DFT results

| crystal | symmetry | case | expt. | theory | remark | result |
|---|---|---|---|---|---|---|
| Cr2Tl | I4/mmm | (100) surface, 4.5 Å film | - | r2SCAN | doubtful | surface energy σ 1.4 J/m² |
| monoclinic TiSiO$_{4}$ | #3 | - | - | PBE+U | - | volume per atom 17 A^3/atom |
| cubic Ba$_{2}$WReO$_{6}$ | #225 | neutral barium-site vacancy, supercell size: 30 atoms, reference: pure elements | - | PBEsol | doubtful | formation energy E$_{f}$ 3.2 eV |
| rhombohedral LiCl | #166 | neutral lithium-site vacancy, (111)-oriented, in-plane biaxial strain of +1%, supercell size 32 atoms | - | PBEsol | doubtful | net spin magnetic moment per cell 0.129 Bohr magnetons; largest local spin magnetic moment μ$_{spin}$ 0.008 Bohr magnetons |
| tetragonal CuPt | #123 | - | - | MEAM (force field) | - | volume per atom 14 A^3/atom |
| (010)-oriented orthorhombic NbV surface | #65 | d$_{slab}$ = 9.3 Å | - | PBE | - | mean nearest-neighbour (NN) spacing 2.651 Å; extent of the slab's atomic coordinates along the surface normal 6.938 Å; minimum interatomic distance 2.627 Å |
| (110)-oriented orthorhombic CrB$_{4}$ surface | #71 | d$_{slab}$ = 7.3 Å | - | LDA | - | work function 5.5 eV |
| (010)-oriented monoclinic Li$_{3}$Zn$_{2}$SbO$_{6}$ surface | #12 | d$_{slab}$ = 13.7 Å | - | PBE0@PBE | - | ionization potential 7.5 eV |
| (11-20)-oriented rhombohedral ZnSnN$_{2}$ surface | #160 | d$_{slab}$ = 5.1 Å | - | PBE | - | mean nearest-neighbour (NN) spacing 1.981 Å; extent of the slab's atomic coordinates along the surface normal 3.528 Å; minimum interatomic distance 1.936 Å |
| wurtzite InAs | P63mc | - | InAs (wurtzite, P63mc): band gap 0.48 eV (nanostructure, 10 K, polarized photocurrent spectroscopy) | LAK | - | calculated widest gap in the density of states around E$_{F}$ 0.581 eV; calculated E$_{gap}$ (HOMO-LUMO) 0.581 eV |
| (010)-oriented monoclinic ordered GeSe$_{0.5}$Te$_{0.5}$ surface | #8 | d$_{slab}$ = 12.1 Å | - | LDA | - | EA 4.4 eV |
| tetragonal ordered Ta$_{0.5}$Nb$_{0.5}$Ru$_{3}$ | #123 | - | - | LDA | - | lattice constant a 3.833 Å; c lattice constant 7.665 Å |